Q: What does r2SCAN+rVV10 give for La2Co (C2/m)?
A: The average volume per atom is 27.7 Å3/atom.

Q: What does r²SCAN give for Sr₅Ni₂Bi (I4/mcm)?
A: The average volume per atom is 33.2 Å3/atom.

Q: What does r2SCAN+U give for Sr₇CaCoFe₇O₂₄ (R3m)?
A: The average volume per atom is 11.3 Å3/atom.

Task: estimate the r²SCAN result for EuLuGe4N7 (P63mc).
Answer: average volume per atom 13.0 Å3/atom

Task: estimate the r2SCAN+rVV10 result for iodine monochloride (ICl) (P2₁/c).
Answer: average volume per atom 33.3 Å3/atom
Measurements on it find a volume of 35.72 Å³/atom (diffraction).

Task: estimate the r2SCAN+rVV10 result for TlUH2Cl8 (P-1).
Answer: average volume per atom 27.7 Å3/atom

Q: What does r2SCAN+U give for Sr2SmCu2NbO8 (I4/mcm)?
A: The average volume per atom is 12.5 Å3/atom.

Q: What does r2SCAN+U give for hexagonal perovskite Ba₈CoNb₆O₂₄?
A: The average volume per atom is 14.2 Å3/atom.

Q: What does r²SCAN give for Hg(AsF6)Cl (C2)?
A: The average volume per atom is 16.1 Å3/atom.

Q: What does r²SCAN give for Zr₂PdAu (P4/mmm)?
A: The average volume per atom is 18.8 Å3/atom.

Q: What does r2SCAN+rVV10 give for RbBaAs₃ (C2/m)?
A: The average volume per atom is 33.1 Å3/atom.

Q: What does r2SCAN+U give for PbFePuO₅ (C2/c)?
A: The average volume per atom is 15.5 Å3/atom.

Q: What does r²SCAN give for LiAgPdCl₆ (P4₂nm)?
A: The average volume per atom is 22.3 Å3/atom.

Q: What does r2SCAN+U+rVV10 give for Rb₂MnCl₄F₂ (I4/mmm)?
A: The average volume per atom is 23.7 Å3/atom.

Task: estimate the r2SCAN+rVV10 result for Ba₄MgRh₂Cu (P6̄m2).
Answer: average volume per atom 36.8 Å3/atom

Q: What does r²SCAN give for CaLaAu₄ (I4̄m2)?
A: The average volume per atom is 24.6 Å3/atom.

Q: What does r²SCAN give for ordered Mn₃Ge₀.₅Si₀.₅ (P4/mmm)?
A: The average volume per atom is 13.2 Å3/atom.

Q: What does r²SCAN give for GdY2Mg3HgAl2 (Amm2)?
A: The average volume per atom is 24.0 Å3/atom.

Task: estimate the r²SCAN result for Sr2Pd3GaAl4 (P-4m2).
Answer: average volume per atom 20.3 Å3/atom

Task: estimate the r2SCAN+rVV10 result for C₉H₉BrO (P2₁/c).
Answer: average volume per atom 9.9 Å3/atom

Q: What does r²SCAN give for W₂MoAl₄Ge₂ (C2)?
A: The average volume per atom is 15.0 Å3/atom.

Task: estimate the r²SCAN result for YMnIr (Imma).
Answer: average volume per atom 17.9 Å3/atom

Task: estimate the r2SCAN+rVV10 result for CsLuMgSe3 (Cmcm).
Answer: average volume per atom 30.0 Å3/atom

Q: What does r²SCAN give for Na₂Cr₂SbS₆ (C2/m)?
A: The average volume per atom is 20.6 Å3/atom.